DFT results

compound & space group & case & experimental value & method & remark & result \\
\hline
GaAl3B2N6 & Cm & - & - & PBE & - & lattice parameter along the a axis 10.95 Å; unit-cell edge length b 2.953 Å; cell parameter along the c axis 6.996 Å; ρ 3.879 g/cc; average nearest-neighbor distance ⟨d_NN⟩ 1.719 Å; interaxial angle β in the conventional cell 104.2 degrees \\
CdHfAs2O8 & I-4m2 & - & - & PBEsol & - & C33 369.0 GPa; C44 62.43 GPa \\
CoPtSi2 & P21 & (001) surface, 4.7 Å film & - & PBE & doubtful: it includes the strain energy of another functional's geometry & E_surf 0.77 J/m² \\
zincblende SiGe & F-43m & - & - & LDA & - & atomic volume 20.6 Å³ per atom \\
stishovite (SiO2) & - & substitutional F impurity at the O site, x_F = 12.5% & undoped SiO2 (P42/mnm): optical gap = 8.75 eV (single crystal, 290 K, optical absorption threshold) & HSE06 & - & computed largest gap near E_F 3.963 eV; computed energy of the lowest unoccupied state relative to the highest occupied state 0.127 eV; M_tot per cell 0.996 μB; highest spin magnetic moment among all atomic sites 0.370 μB \\
(010) RuPdGe2 surface & Pmn21 & t_film = 11.6 Å & - & PW91 & - & workfunction 4.74 eV \\
SnSiC2 & P-4m2 & - & - & PBE & doubtful & relative permittivity ε_r (electronic contribution, averaged over directions) 8.552; directionally averaged long-wavelength refractive index 2.924 \\
Bi2O2Se & I4/mmm & (101) surface, 11.0 Å film & - & LDA & - & average nearest-neighbor distance ⟨d_NN⟩ 2.344 Å; slab thickness between the outermost nuclei 9.547 Å; shortest interatomic distance 2.149 Å \\
(010) GeSiN2O surface & Cc & t_film = 8.5 Å & - & PBEsol & - & E_surf 1.90 J/m² \\
HfSn2S5Se & Cm & - & - & PET-OMat-S+D3(BJ) (machine-learned potential) & - & lowest optical-branch frequency at the BZ center (negative for an imaginary mode) 42.62 cm^-1 \\
Cd3SeTe2 & P63mc & neutral Se-site vacancy, 36-atom supercell, elemental reference states & - & RPBE & doubtful: it includes the strain energy of another functional's geometry & formation enthalpy 2.38 eV \\
(100) tetragonal CsHF2 surface & - & t_film = 6.1 Å & - & HSE06@PBE & - & ionization energy 9.37 eV \\
As2S3 & P21/c & free-standing 2D crystal, number of layers: 1 & - & PBE+D3(BJ) & - & ionization energy 5.80 eV \\
(11-20) Na3ClI2 surface & P-3m1 & t_film = 4.4 Å & - & BLYP & - & ionization energy 5.55 eV \\
PdAu3 & - & (111) film, about 9 Å thick, with Cu for the outermost Au & - & vdW-DF-cx & - & computed energy band gap 0.00 eV \\
(11-20) Mg2PCl surface & P3m1 & t_film = 11.9 Å & - & HSE06@PBE & - & ionization energy 5.50 eV \\